DFT-r2SCAN gives SnLa2O5 (space group Pnma, #62) a heat of formation of -3.04 eV/atom.
DFT-r2SCAN predicts that Zn5SeS4 (space group I-4, #82) has a heat of formation of -0.95 eV/atom.
HSE06+D3 gives HfBr2 (space group R3m, #160) a heat of formation of -1.33 eV/atom.
r2SCAN+rVV10 gives ThTa2O7 (space group Imma) a heat of formation of -3.38 eV/atom.
DFT-r2SCAN gives Hf3GeO8 (space group P-43m, #215) a heat of formation of -3.30 eV/atom.
DFT-r2SCAN predicts that α-Cd3TeO6 has a heat of formation of -1.30 eV/atom.
DFT-r2SCAN predicts that Sc6FeSb2 (space group P-62m) has a heat of formation of -0.61 eV/atom.
DFT-r2SCAN predicts that Mn2Ba3O8 (space group R-3m, #166) has a heat of formation of -2.56 eV/atom.
r2SCAN+rVV10 predicts that La2GeTe4 (space group C2/m, #12) has a heat of formation of -1.21 eV/atom.
r2SCAN+rVV10 gives Sc2GeO2 (space group I4/mmm, #139) a heat of formation of -2.60 eV/atom.
DFT-r2SCAN gives Ti2Mg3O7 (space group Cmc2_1, #36) a heat of formation of -3.12 eV/atom.
DFT-r2SCAN predicts that IrMn3Nb2 (space group P6_3/mmc, #194) has a heat of formation of -0.29 eV/atom.
DFT-r2SCAN predicts that IrNi2 (space group Cmcm, #63) has a heat of formation of 0.03 eV/atom.
Measurements on Bi3Se4 (R-3m) find a formation enthalpy of -204.5 kJ/mol (powder, 298 K, EMF of concentration cells). optB86b-vdW predicts that Bi3Se4 (space group R-3m, #166) has a heat of formation of -0.32 eV/atom.
r2SCAN+U predicts that Mn2HgCuO6 (space group C2/m, #12) has a heat of formation of -1.35 eV/atom.
DFT-r2SCAN gives Cd4HgTe5 (space group R3m, #160) a heat of formation of -0.50 eV/atom.
DFT-r2SCAN gives Ag2PbS3 (space group P21/c) a heat of formation of -0.13 eV/atom.
DFT-r2SCAN predicts that InNiF6 (space group P-1, #2) has a heat of formation of -2.35 eV/atom.
DFT-r2SCAN gives Lu5Si3 (space group P6_3/mcm, #193) a heat of formation of -0.76 eV/atom.
r2SCAN+rVV10 gives CaZnSiO4·H2O (space group Cc) a heat of formation of -2.33 eV/atom.
DFT-r2SCAN predicts that AlW3V4 (space group Im-3m, #229) has a heat of formation of -0.16 eV/atom.
DFT-r2SCAN gives Cu4Zr3Ge4 (space group Immm, #71) a heat of formation of -0.53 eV/atom.
When Re2N (phase not stated) is measured, the formation enthalpy is 4.1 kJ/mol (298 K). DFT-r2SCAN predicts that Re2N (space group P6_3/mmc, #194) has a heat of formation of -0.05 eV/atom.
r2SCAN+U gives V9O17 (space group P-1) a heat of formation of -2.48 eV/atom.